1. copper gallium oxide CuGaO2 (R3m): rev-vdW-DF2 E_form -1.25 eV/atom
2. zinc-blende TiC: r2SCAN+rVV10 (remark: doubtful: it includes the strain energy of another functional's geometry) E_form -0.35 eV/atom [experiment: TiC (Fm-3m): formation enthalpy = -183.7 kJ/mol, or -0.952 eV/atom (298 K, composition close to stoichiometric)]
3. intermetallic ZnPt (P213): PET-OMat-S (machine-learned potential) E_form -0.46 eV/atom
4. YLuO3 (C2/m): r²SCAN E_form -3.81 eV/atom
5. La2Au6SnSiAl2 (C2/m): PET-OMAD-S (machine-learned potential) E_form -0.59 eV/atom
6. SrHfTe6 (Amm2): SevenNet-0 (machine-learned potential) (remark: doubtful: it includes the strain energy of another functional's geometry) E_form -0.68 eV/atom
7. nickel tin antimonide NiSnSb2 (R3m): SevenNet-0 (machine-learned potential) E_form 0.07 eV/atom
8. indium gallium oxide InGaO3 (Cm): GGA-PBE (remark: doubtful: it includes the strain energy of another functional's geometry) E_form -1.60 eV/atom
9. Sc4In2GaAlN8 (Cm): GGA-PBEsol E_form -1.14 eV/atom
10. intermetallic FeCoSn2 (P6/mmm): DFT-LDA (remark: doubtful: it includes the strain energy of another functional's geometry) E_form -0.12 eV/atom
11. WMo3S8 (Cm): r2SCAN+rVV10 (remark: doubtful: it includes the strain energy of another functional's geometry) E_form -1.04 eV/atom
12. cadmium zinc sulfide CdZnS2 (P3m1): PET-MAD-S 1.6 (machine-learned potential) E_form -0.89 eV/atom
13. Cd2HgS3 (P3m1): PET-OMat-S (machine-learned potential) E_form -0.47 eV/atom
14. zirconium tungsten carbide ZrWC2 (P-6m2): optB88-vdW (remark: doubtful: it includes the strain energy of another functional's geometry) E_form -0.19 eV/atom
15. lead tin oxide PbSn3O8 (Cmmm): PBE+D3(BJ) (remark: doubtful: it includes the strain energy of another functional's geometry) E_form -1.57 eV/atom
16. lithium carbide LiC6 (P6/mmm): optB88-vdW (remark: doubtful: it includes the strain energy of another functional's geometry) E_form -0.09 eV/atom
17. corundum-type In2O3: SevenNet-0+D3(BJ) (machine-learned potential) E_form -1.68 eV/atom [experiment: formation enthalpy = -925.92 kJ/mol (α, 298 K)]
18. HfGeSi2N4O2 (P1): r²SCAN (remark: doubtful: it includes the strain energy of another functional's geometry) E_form -1.61 eV/atom
19. intermetallic Li5Al4 (P-3m1): GGA-PBE (remark: doubtful: it includes the strain energy of another functional's geometry) E_form -0.20 eV/atom
20. BaPbRuSnO6 (I-4): GGA-PBE E_form -1.52 eV/atom
21. scandium niobium ruthenium silicide ScNbRu2Si2 (Pmn21): PET-OMat-S (machine-learned potential) E_form -0.76 eV/atom
22. gallium aluminum antimonide Ga4AlSb5 (R3m): GGA-PBE E_form -0.16 eV/atom
23. intermetallic TaNbRu2 (P4/mmm): PET-MAD-S 1.6 (machine-learned potential) E_form -0.32 eV/atom
24. cesium potassium bromide CsKBr2 (P-3m1): vdW-DF2 (remark: doubtful: it includes the strain energy of another functional's geometry) E_form -2.16 eV/atom
25. La2Zr2O7 (Fd-3m): GGA-PBE E_form -3.49 eV/atom [experiment: formation enthalpy = -4102 kJ/mol, or -3.865 eV/atom (powder, 298 K, high-temperature oxide melt drop solution calorimetry)]
26. potassium lanthanum zirconium oxide KLaZr2O6 (I-42m): MS2 E_form -3.38 eV/atom
27. ZrTi2GeO8 (Pm): r²SCAN E_form -2.97 eV/atom
28. ruthenium nickel silicide RuNiSi2 (P21): WC (remark: doubtful: it includes the strain energy of another functional's geometry) E_form -0.66 eV/atom
29. AuScO2 (P63/mmc): DFT-LDA (remark: doubtful: it includes the strain energy of another functional's geometry) E_form -2.52 eV/atom
30. Hf2TaS5Se (Cm): GGA-PBE (remark: doubtful: it includes the strain energy of another functional's geometry) E_form -1.34 eV/atom
31. Ni2GeSi (Pmm2): RPBE (remark: doubtful: it includes the strain energy of another functional's geometry) E_form -0.27 eV/atom
32. Sn5Si3 (P-43m): r²SCAN E_form 0.14 eV/atom